Task: estimate the DFT-PBEsol result for the (110) facet of Fe$_{2}$Mn$_{4}$Ni$_{3}$Pt in P4mm (6.0 Å film) (remark: doubtful: the cells may be in different spin or electronic states, so their differences needn't come from the stated change).
Answer: work function 4.97 eV

Q: What does hybrid DFT (HSE06) give for Sn3Ge3SeS3Te2 in Cm?
A: The calculated band gap is 0.33 eV.

Q: What does DFT (LDA) give for a neutral B vacancy in Ga2AlBAs4 in R3m (72-atom cell, from the pure elements) (remark: doubtful: it includes the strain energy of another functional's geometry)?
A: The defect formation energy is -0.04 eV.

Task: estimate the DFT (r2SCAN) result for the neutral indium vacancy (8-fold site) in Au$_{4}$In$_{2}$Sb in P2$_{1}$/m (28-atom cell).
Answer: density of states within about 0.4 eV of the Fermi level 0.367 states/eV per atom

Q: What does DFT (r2SCAN) give for A15 SnV$_{3}$?
A: The density of states within about 0.4 eV of the Fermi level is 1.265 states/eV per atom.

Q: What does HISS give for the (100) surface of MgZnO2 in P-4m2 (14.6 Å film)?
A: The calculated smallest direct gap is 4.374 eV.
Experiment gives MgZnO2 (alloy, P63mc) a band gap of 4.5 eV (film).

Task: estimate the DFT-PBEsol result for a copper-for-cadmium substitution in wurtz-stannite Ag$_{2}$CdS$_{4}$Si (1 in 4) (remark: doubtful).
Answer: net spin moment of the cell 0.320 μB and largest spin moment on one atom 0.052 μB

Task: estimate the r²SCAN+SOC result for CdHgSe$_{4}$Zn$_{2}$ in Pmm2.
Answer: calculated widest gap near the Fermi level 0.698 eV and calculated gap between filled and empty levels 0.698 eV